Simulation summary

r²SCAN predicts that NdGeSi [Imma] has a density of 6.21 g/cm³, an energy above competing phases of 56 meV/atom and a states at Fermi level of 0.35 per eV per atom.
r²SCAN+U gives the (021) surface of CaMnSnO4 [Pmc21] (remark: perhaps lowered by a distortion) a surface energy of 1.4 J/m².
r²SCAN gives CoGe2 [Cmce] a magnetic moment of 0.0 μB per atom.
r²SCAN predicts that CaGa2O4 [P21/c] has a magnetic moment of 0.0 μB per atom.
PBEsol gives Ti3SiO8 [P-43m] (temperature: 300, grain: 20) a lattice thermal conductivity along c at 300 K by the Boltzmann equation in PBEsol of 3.82 W/(m K).
r²SCANh predicts that Ti8O13 [R-3, #148] has a calculated band gap of 0.7 eV.
Experimentally, ZnS (cubic, F-43m) has a band gap of 3.8 eV (single crystal). Experimentally, ZnS (phase not stated) has a density of 4.08 g/cm³. HSE06 predicts that 10H-ZnS has a calculated least direct gap of 3.29 eV, a density of 4.05 g/cm³ and an energy above competing phases of -604 meV/atom.
HSE06 predicts that CaCu2O4 [I41/a] has a calculated band gap of 2.3 eV.
r²SCAN gives ordered Mg0.2Hg0.8S [I-4m2, #119] an electron-phonon coupling λ with 0.05 holes per atom in r2SCAN of 0.158, a logarithmic mean energy of the phonons that couple with 0.05 holes per atom in r2SCAN of 6.1 meV, a superconducting temperature by anisotropic theory with 0.05 holes per atom in r2SCAN of 0.0 K and a superconducting temperature with 0.05 holes per atom in r2SCAN of 0.0 K.
r²SCAN+rVV10 gives Ba5Bi3F [I4/mcm, #140] a shear modulus of 18 GPa and a Young's modulus of 45 GPa.
HSE06+TS (on r²SCAN+rVV10's structures) gives Au2(SeO3)2(SeO4) [Cmc2_1, #36] (scheme: MBD-FI, parts: layers) an exfoliation energy in HSE06+TS of 27.3 meV/Å².
Boltzmann equation in r²SCAN gives ThRu2P2 [Pnma, #62] a share of the lattice thermal conductivity that is tunnelling between modes at 300 K by the Boltzmann equation in r2SCAN of 1.73 %, a ratio of the best direction's lattice thermal conductivity to the worst's at 300 K by the Boltzmann equation in r2SCAN of 1.50, a lattice thermal conductivity in its worst direction at 300 K by the Boltzmann equation in r2SCAN of 7.30 W/(m K), a mean width of the phonons, as a share of their frequency, at 300 K by the Boltzmann equation in r2SCAN of 0.86 % and a mean lattice thermal conductivity in r2SCAN at 300 K of 8.86 W/(m K).
HSE06 predicts that Ba3MgTa2O9 [P-3m1, #164] (temperature: 300) has a lattice thermal conductivity in its best direction at 300 K by the Boltzmann equation in HSE06 of 5.89 W/(m K), a mean lattice thermal conductivity with one isotope of each element at 300 K by the Boltzmann equation in HSE06 of 5.64 W/(m K), a share of the heat-carrying phonons' scattering that is by four-phonon collisions at 300 K by the Boltzmann equation in HSE06 of 6.2 %, a free path beyond which half of the heat is carried at 300 K by the Boltzmann equation in HSE06 of 24.1 nm, a lattice thermal conductivity along a at 300 K by the Boltzmann equation in HSE06 of 5.89 W/(m K) and a lattice thermal conductivity along b at 300 K by the Boltzmann equation in HSE06 of 5.89 W/(m K).
r²SCAN predicts that the Ca2Cd5 (1 2 0) surface [Ibam, #72] has a surface energy of 0.6 J/m².
r²SCAN+rVV10 predicts that BiPtTe [P2_13, #198] has a magnetic moment of 0.0 μB per atom.
r²SCAN predicts that the (010) surface of TaSbO4 [P-1] has a surface energy of 0.7 J/m².
r²SCAN gives Ca2Pd2Bi [P4/mbm, #127] a shear modulus of 23 GPa and a Young's modulus of 61 GPa.
When AgGa0.5In0.5Te2 (alloy, I-42d) is measured, the band gap is 1.16 eV (film, 295 K, optical absorption edge). HSE06 predicts that Ag2InGaTe4 [I-4] has a calculated band gap of 1.1 eV.
r²SCAN+DMFT at 600 K with a fixed double counting gives Co2TiSi [Fm-3m] a daylight transmittance of a metal's 10 nm film by DMFT of 18 %, a paramagnet's gap in DMFT's optics of 0.0 eV, a weight of the conductivity under 0.5 eV by DMFT, as a share of the bands' of 78 %, an absorption coefficient at 5000 nm by DMFT of 24.4 per μm, a reflectance at 5000 nm by DMFT of 84 % and a solar absorptance of a flat surface by DMFT of 49 %.
r²SCAN's bands fitted to HSE06's (without spin-orbit coupling) gives Mg2ZnO3 [P-3m1, #164] (temperature: 300, bands: hse06, carriers: electrons, doping: 19) a band gap of the bands used, in HSE06 of 4.99 eV.
r²SCAN predicts that Ba2Ni5Si4 [C2/m] has a density of 5.63 g/cm³, an energy above competing phases of 8 meV/atom, a cohesive energy of 4.72 eV/atom and a states at Fermi level of 0.48 per eV per atom.
HSE06 gives CaFeSi2O6 [C2/c, #15] a highest vibration at Γ, without the longitudinal shift, in HSE06 of 1058 cm⁻¹, a strength of the strongest infrared line in HSE06 of 1084 km/mol per formula unit, a strength per volume of all the infrared lines in HSE06 of 63.03 km/mol per Å³ and a share of the strongest infrared line in the strength of all, in HSE06 of 15 %.
Kwant, on bands from HSE06 with spin-orbit coupling predicts that Ag3Mg2SbO6 [R-3c, #167] (plane: (0 0 1), donors: 10, acceptors: 10, bias: 0.3, permittivity: 2) (remark: with a chosen permittivity of 2) has a tunnelling current at a reverse bias of 0.3 V of 2.6 log₁₀ of A/cm², a tunnelling resistance at zero bias of -1.4 log₁₀ of Ω cm² and a peak forward tunnelling current of -0.6 log₁₀ of A/cm².
r²SCAN gives the Ca2AgGa7 (1 1 0) surface [P-4m2, #115] a work function of 3.9 eV.
Measurements on CaTiO3 (Pnma) find a thermal conductivity of 4.7 W/(m K) (298 K). Boltzmann equation in PET-MAD, on a structure that the potential relaxed and DFT didn't gives perovskite CaTiO3 [Pnma, #62] (temperature: 300) a mean lattice thermal conductivity at 300 K by the Boltzmann equation in a learned potential of 4.52 W/(m K), a lattice thermal conductivity in its best direction at 300 K by the Boltzmann equation in a learned potential of 4.61 W/(m K), a lattice thermal conductivity in its worst direction at 300 K by the Boltzmann equation in a learned potential of 4.41 W/(m K), a ratio of the best direction's lattice thermal conductivity to the worst's at 300 K by the Boltzmann equation in a learned potential of 1.05, a mean lattice thermal conductivity with one isotope of each element at 300 K by the Boltzmann equation in a learned potential of 4.54 W/(m K) and a mean width of the phonons, as a share of their frequency, at 300 K by the Boltzmann equation in a learned potential of 4.60 %.
AMSET without the carriers' screening of phonons (r²SCAN's bands fitted to HSE06's, with spin-orbit coupling) predicts that M'-YTaO4 [P2/c, #13] has a mobility of holes at 600 K by AMSET of 1 cm²/(V s), a peak power factor with holes at 600 K by AMSET of 2.4 μW/(cm K²), a Seebeck coefficient with 10¹⁹ holes per cm³ at 600 K by AMSET of 480 μV/K, a peak figure of merit with holes at 600 K for an assumed lattice of 0.13, a mobility of holes at 600 K by AMSET along the second-best axis of 1 cm²/(V s) and a rate at which polar phonons scatter holes in the pure crystal at 600 K of 472.0 per ps.
r²SCAN gives ScPdGe [P-62m, #189] a formation energy of -1.0 eV per atom.
r²SCANh gives InNbO4 [P2/c, #13] a formation energy of -2.5 eV per atom.
HSE06, with r²SCAN's spin-orbit correction predicts that YInSe3 [Pnma, #62] (wavelength: 670, thickness: 2000, diameter: 20, bias: 3, gap: HSE06, bands: semilocal) has a calculated band gap in the photodiode of 1.18 eV.
r²SCAN+rVV10 predicts that CdTi2O5 [Cmcm, #63] has a shear modulus of 51 GPa and a Young's modulus of 140 GPa.
Boltzmann equation in the hybrid HSE06 gives YCr(BO3)2 [R-3] (temperature: 300) (remark: without scattering by spins) a mean lattice thermal conductivity at 300 K by the Boltzmann equation in HSE06 of 12.96 W/(m K), a lattice thermal conductivity in its worst direction at 300 K by the Boltzmann equation in HSE06 of 11.37 W/(m K) and a ratio of the best direction's lattice thermal conductivity to the worst's at 300 K by the Boltzmann equation in HSE06 of 1.21.
r²SCAN, for the best-conducting or the mean polarisation gives Sr3Pd2Au3 [Cmcm] (remark: above a zero of ε1 at 2.06 eV that is too damped to count) an energy of the lowest plasmon for the best-conducting or the mean polarisation of 8.44 eV.